DFT results

Pt-Zn compound PtZn3 (No. 221) by HISS => average DOS within approximately ±0.4 eV of the Fermi level 0.224 states/eV per atom
CdHg4Se2Te3 (I-4m2) by AM05 => calculated energy band gap 0.00 eV
ScRuSi (scandium ruthenium silicide) (No. 189), (10-10)-oriented surface, 5.9 Å thick film by r2SCAN => calculated energy band gap 0.00 eV [expt.: bulk ScRuSi (Pnma): band gap = 0 eV (a metal, no gap)]
Fe-Co-Ga compound FeCo5Ga2 (No. 139), neutral Fe_Ga center, 32 atoms/cell by r2SCAN+rVV10 => average DOS within approximately ±0.4 eV of the Fermi level 0.600 states/eV per atom, near-EF spin polarization -49.39 %, total spin magnetic moment of the cell 47.69 μ_B, maximum local spin moment 3.071 μ_B
Co-Ni compound CoNi2, thin (001)-oriented layer, film thickness ~10 Å by HSE03 => electron work function 4.47 eV
Sc4FeTe (scandium iron telluride) (No. 15), (001)-oriented surface, 10.1 Å thick film by r2SCAN => electron work function 3.27 eV
Ca6YSe8 (calcium yttrium selenide) (No. 225), neutral V_Se center (6-fold site), 30 atoms/cell by rev-vdW-DF2 => average DOS within approximately ±0.4 eV of the Fermi level 0.052 states/eV per atom
half-Heusler ScRhTe, Ir_Rh center, 1 of 8 replaced by r2SCAN => calculated largest Eg near the Fermi energy 0.662 eV, calculated electronic gap between occupied and empty levels 0.662 eV
Ag-Cu-Al compound AgCu2Al4 (No. 166), neutral V_Ag center, 28 atoms/cell by LDA => average DOS within approximately ±0.4 eV of the Fermi level 0.290 states/eV per atom
BaHBr2 (No. 10), neutral O_i center, pure-element reservoirs, 32-atom supercell by PBEsol => formation energy -2.83 eV
ordered Fe3Ga0.5Al0.5 (No. 123) by PBEsol => incompressibility 184 GPa
Y8Ge3PS4 (R-3m) by r2SCAN+SOC => average DOS within approximately ±0.4 eV of the Fermi level 0.185 states/eV per atom
Hf-Co-Sn compound Hf2CoSn (No. 11), (010)-oriented surface, 5.4 Å thick film by HSE06 => calculated energy band gap 0.00 eV
Ag-Cu-In compound Ag7Cu2In3 (No. 6), Cd_In center (12-fold site), 1 of 9 replaced by LDA => average DOS within approximately ±0.4 eV of the Fermi level 0.298 states/eV per atom
Rh3Ni2 (I4/mmm), neutral Ni-on-Rh antisite (next to 8 Ni and 4 Rh), 25-atom cell by r2SCAN => mean outward NN displacement Δr around the defect -0.038 Å, greatest distance moved by any host atom 0.047 Å
Pt-Ni-Ga compound PtNi2Ga (No. 119) by r2SCAN => V/N 12.5 Å^3/atom
beta-CuCNS (No. 186), Hf_Cu center, 1 of 8 replaced by PBEsol => substitution energy E_sub 2.03 eV
La-Au-Ga-Sn compound LaAu2GaSn (No. 129) by PBEsol (remark: without LO-TO splitting) => ω_max(Γ) 204 cm^-1
HfPt4Se10 (hafnium platinum selenide) (No. 164), neutral H_i center, 45 atoms/cell by HSE06+D3(BJ) => average DOS within approximately ±0.4 eV of the Fermi level 0.109 states/eV per atom
Rh-Ni compound Rh4Ni (No. 139), neutral C_i center, 25-site supercell, μ_Rh at the Rh-rich limit by HSE06 (remark: doubtful: it includes the strain energy of another functional's geometry) => formation energy 0.50 eV
Ru-Ir compound RuIr3 (No. 194), (10-11)-oriented surface, 9.6 Å thick film by r2SCAN+SOC => electron work function 4.90 eV
Ta2C (tantalum carbide) (No. 162), (10-11)-oriented surface, 10.1 Å thick film by r2SCAN => electron work function 3.24 eV
ordered Mg0.5Zn0.5Rh2Ga (No. 123), Hg_Zn center, 1 of 4 replaced by HSE06 => average DOS within approximately ±0.4 eV of the Fermi level 0.239 states/eV per atom
CaMg4Au2 (P42/mnm), (001) surface, 4.4 Å film by r2SCAN (remark: doubtful) => electron work function 3.53 eV